Simulation summary

1. Ba2SrTi3O9 (barium strontium titanium oxide) in Cmm2, No. 35, biaxial ε∥ = -3.6%, (010) plane: DFT-PBEsol volume per atom 11.8 Å³ per atom
2. O5SbTa in I4mm, No. 107, at a pressure of 3 GPa: SevenNet-0 (machine-learned potential) volume per atom 18.3 Å³ per atom
3. MgZnO2 in Pmm2, P-4m2 order: DFT-r2SCAN volume per atom 11.8 Å³ per atom
4. BiAlO3 (bismuth aluminum oxide) in R3m, No. 160: DFT-PBEsol volume per atom 11.1 Å³ per atom
5. Cs2PtI6 in Fm-3m, +1.6% biaxial strain in the (111) plane: SevenNet-0 (machine-learned potential) volume per atom 45.6 Å³ per atom; vs observed: unstrained Cs2PtI6 (Fm-3m): volume = 40.73 Å³/atom (diffraction)
6. Co2F6Hg2O in I41/amd, No. 141: PBE+U volume per atom 13.6 Å³ per atom
7. C2SiV in P3m1, No. 156: PW91 volume per atom 11.2 Å³ per atom
8. wurtzite aluminum arsenide, biaxial ε∥ = +1%, (0001) plane: CHGNet 0.3.0 (machine-learned potential) volume per atom 23.7 Å³ per atom; vs observed: unstrained AlAs (F-43m): volume = 22.67 Å³/atom (diffraction)
9. Ba2NbRuO6 (barium niobium ruthenium oxide) in Fm-3m, No. 225: DFT-PBE volume per atom 13.5 Å³ per atom
10. TiVFe2 in P4/mmm, -1% biaxial strain in the (001) plane: MACE-MPA-0 (machine-learned potential) volume per atom 12.2 Å³ per atom
11. In3Al2As5 (indium aluminum arsenide) in R3m, No. 160, biaxial ε∥ = +1%, (0001) plane: DFT-r2SCAN volume per atom 26.5 Å³ per atom
12. CrPtS4 (chromium platinum sulfide) in P2/m, No. 10: rev-vdW-DF2 volume per atom 17.5 Å³ per atom